DFT results

HfZrS2Se2 in P3m1, Br substituting for S (site 3 of 4), 1 in 12 by r2SCAN+D3(BJ) => unit-cell edge length a 3.708 Å, cell length c 24.29 Å, average bond length at the dopant site (3 nearest neighbors) 2.839 Å, per-atom volume change ΔV/V_0 0.678 %
K2MgC2O6 in R-3m, No. 166 by DFT (PBEsol) => unit-cell edge length a 5.152 Å, cell length c 17.22 Å; vs expt.: a = 5.155, c = 17.31 Å (298 K, synchrotron powder XRD)
CoPtNi4 in Cmmm, No. 65 by DFT (PBEsol) => unit-cell edge length a 3.564 Å, b 10.63 Å, cell length c 3.569 Å, crystallographic density D_x 12.00 g/cc, mean nearest-neighbor separation 2.483 Å, average bond length from Pt to its 12 closest atoms 2.533 Å
NbPd9Ag2 in P4/mmm, No. 123, substitutional Cd impurity at the Ag site, 1 out of 4 by r2SCAN meta-GGA => unit-cell edge length a 3.952 Å, cell length c 11.90 Å, average bond length at the dopant site (12 nearest neighbors) 2.825 Å, per-atom volume change ΔV/V_0 0.445 %
ordered Si1.5Ge0.5C in P1, No. 1, substitutional P impurity at the Si site (site 1 of 6), 1 out of 12 by r2SCAN meta-GGA => unit-cell edge length a 3.321 Å, b 5.850 Å, cell length c 8.809 Å, average bond length at the dopant site (3 nearest neighbors) 1.876 Å, per-atom volume change ΔV/V_0 -0.109 %
HfZrSn in P31m by r2SCAN meta-GGA => unit-cell edge length a 7.739 Å, cell length c 3.917 Å
Zr2ZnAl in I4/mmm, No. 139, substitutional Pb impurity at the Al site, 1 out of 8 by r2SCAN meta-GGA => unit-cell edge length a 4.350 Å, cell length c 8.060 Å, average bond length at the dopant site (12 nearest neighbors) 3.066 Å, per-atom volume change ΔV/V_0 1.405 %
GaAl2Sb3 in P2, No. 3 by r2SCAN meta-GGA => unit-cell edge length a 6.165 Å, b 6.163 Å, cell length c 9.743 Å